First-principles data

compound & space group & case & method & remark & result & lab value \\
\hline
HfIrRh$_{2}$ & P4/mmm, #123 & - & vdW-DF3-opt2 & - & heat of formation -0.8 eV atom⁻¹ & - \\
BeHgZnS$_{3}$ & Imm2, #44 & +0.75% biaxial strain in the (100) plane & rMGGAC & - & calculated direct band gap 2.212 eV & - \\
1T-hafnium disulfide & P$\bar{3}$m1, #164 & +0.75% biaxial strain in the (0001) plane & rev-vdW-DF2 & without LO-TO splitting & highest-frequency Γ mode without LO–TO splitting 324 cm^-1 & unstrained HfS2 (P-3m1): highest zone-centre phonon 336 cm⁻¹ (single crystal, Raman scattering) \\
L12 NbRu$_{3}$ & - & - & optB88-vdW & - & lowest zone-centre optic mode frequency (negative when imaginary) 125.4 cm^-1 & - \\
MgY$_{3}$C & Pm$\bar{3}$m, #221 & on the lattice of MgY3O & HSE06 & without LO-TO splitting & highest-frequency Γ mode without LO–TO splitting 268 cm^-1 & - \\
Ba$_{4}$Hf$_{3}$PbO$_{12}$ & P4/mmm, #123 & - & MN12-SX & - & calculated energy band gap 2.0 eV & - \\
CsYLuF$_{7}$ & Amm2, #38 & on the lattice of CsLuScF7 & PBEsol & - & orientationally averaged electronic relative permittivity ε$_{r}$,∞ 2.429; directionally averaged long-wavelength refractive index 1.559 & - \\
Ni$_{5}$Au & P4/mmm, #123 & - & r2SCAN & - & density 11.50 g/cm^3; average nearest-neighbor distance ⟨d$_{NN}$⟩ 2.461 angstrom; unit-cell parameter a 2.610 angstrom; cell parameter along the c axis 10.39 angstrom; mean bond length between the Au site and its 12 nearest neighbours 2.688 angstrom & - \\
cesium hexafluorotitanate & P$\bar{3}$m1, #164 & - & PBEsol & - & lowest zone-centre optic mode frequency (negative when imaginary) 53.69 cm^-1 & - \\
rhombohedral potassium niobate & - & - & PET-OMat-S (machine-learned potential) & - & volume 14 Å³/atom & KNbO3 (P4mm): volume 12.98 Å³/atom (diffraction) \\
Hf5S3Se5Te2 & P3m1 & +3% biaxial strain in the (0001) plane & SOGGA & - & calculated energy band gap 0.0 eV & - \\
Nb$_{2}$PtNi & I4/mmm, #139 & - & PBEsol & - & mean density of states in a window of roughly ±0.2 eV centred on E$_{F}$ 0.732 states/eV per atom; ⟨v$_{F}$⟩ 5.049 10⁵ m/s; G$_{Hill}$ 87.89 GPa; Young's modulus (Voigt–Reuss–Hill average) 234.0 GPa; C$_{11}$ 277.3 GPa; C$_{12}$ 227.5 GPa & - \\
CaLiYIn & F$\bar{4}$3m, #216 & - & SevenNet-l3i5 (machine-learned potential) & - & v$_{L}$ (polycrystal) 3.878 km/s; v$_{t}$ (polycrystal) 1.949 km/s; Debye temperature (elastic) 216.5 K & - \\
RbAlPH & P6$_{3}$mc, #186 & +1.5% biaxial strain in the (0001) plane & PBEsol & - & E(ε) − E(0) 3.157 meV atom⁻¹; mean in-plane stress (negative in compression) 1.554 GPa & - \\
La$_{2}$NiPd & P4/mmm, #123 & - & PBEsol & doubtful & ⟨v$_{F}$⟩ 3.934 10⁵ m/s & - \\
Al$_{6}$P$_{5}$As & P$\bar{4}$m2, #115 & - & r2SCAN & - & electron effective mass m* 0.32 mₑ & - \\
In$_{6}$AlP$_{4}$As$_{3}$ & R3m, #160 & - & PBEsol & - & heat of formation -0.2 eV atom⁻¹ & - \\
tungsten diarsenide & P6$_{4}$22, #181 & - & r2SCAN & - & volume 16 Å³/atom & - \\
TiNbAu & P4/nmm, #129 & at 16 GPa & r2SCAN & - & lowest zone-centre optic mode frequency (negative when imaginary) 90.07 cm^-1 & - \\
NbAg$_{3}$Au & Cm, #8 & - & vdW-DF2 & - & mean density of states in a window of roughly ±0.4 eV centred on E$_{F}$ 0.912 states/eV per atom; formation energy referenced to the I4/m phases of NbAu$_{4}$ and NbAg$_{4}$ -39.33 meV atom⁻¹ & - \\
3R-MoTe2 & R3m & - & LDA & - & calculated direct band gap 1.124 eV & MoTe2 (P63/mmc): smallest direct gap 1.03 eV (room-temperature photoluminescence) \\
VMo$_{5}$ & Cmmm, #65 & - & HSE03 & - & calculated energy band gap 0.0 eV & - \\
KLiF2 & R-3m & - & LDA & - & heat of formation -3.0 eV atom⁻¹ & - \\
Rb2LiAlH6 & P-3m1 & - & TASK & - & electron effective mass m* 0.49 mₑ & - \\
Sn2Sc2Se5 & P-3m1 & - & r2SCAN+rVV10 & - & lowest zone-centre optic mode frequency (negative when imaginary) 38.49 cm^-1 & - \\
W$_{2}$Mo$_{2}$GeSi$_{7}$ & P4mm, #99 & - & MACE-MPA-0 (machine-learned potential) & - & C$_{44}$ 161.7 GPa; Poisson's ratio (Voigt–Reuss–Hill average) 0.218; v$_{L}$ (polycrystal) 7.730 km/s; v$_{t}$ (polycrystal) 4.644 km/s; Debye temperature (elastic) 639.0 K & - \\
berndtite (tin disulfide) & P$\bar{3}$m1, #164 & - & HSE06+D3(BJ) & - & calculated direct band gap 2.889 eV & smallest direct gap 2.88 eV (CdI2 type (C6), direct transition, optical absorption) \\
InSiTe3 & C2/m & - & rVV10 & without LO-TO splitting & highest-frequency Γ mode without LO–TO splitting 447 cm^-1 & - \\
In$_{3}$Ga$_{2}$As$_{4}$Bi & R3m, #160 & - & PBEsol & - & volume 28 Å³/atom & - \\
AgHg$_{2}$GaTe$_{4}$ & I$\bar{4}$2m, #121 & - & MACE-MPA-0 (machine-learned potential) & - & lowest zone-centre optic mode frequency (negative when imaginary) 27.47 cm^-1 & - \\
Mg$_{5}$ZnS$_{2}$Te$_{4}$ & P3m1, #156 & - & PET-OMAD-S (machine-learned potential) & without LO-TO splitting & highest-frequency Γ mode without LO–TO splitting 360 cm^-1 & - \\
Cs$_{5}$F$_{4}$Cl & C2/m, #12 & +2.25% shear strain between [100] and [010] & PET-MAD-S 1.6 (machine-learned potential) & - & E(ε) − E(0) 0.771 meV atom⁻¹; shearing stress 0.356 GPa & - \\